{"compound": "MnP-type NiSi", "method": "LAK", "elastic constant C33 [GPa]": 235, "elastic constant C44 [GPa]": 116, "elastic constant C66 [GPa]": 131}
{"compound": "CaIrO3", "space_group": "Cmcm", "method": "B3LYP", "formation energy [eV/atom]": -1.90}
{"compound": "Co3Sn2S2", "space_group": "R-3m", "method": "PBE0", "spin moment of Co [μB]": 1.28, "experiment": "ordered moment 0.28 μB (rhombohedral shandite, single crystal, for Co, 8 K, elastic neutron scattering)"}
{"compound": "rhombohedral YCsTe3O8", "space_group": "R-3, rhombohedral", "system": "on the r2SCAN structure", "method": "DD-r2SCANH with spin-orbit coupling", "theoretical band gap [eV]": 5.63}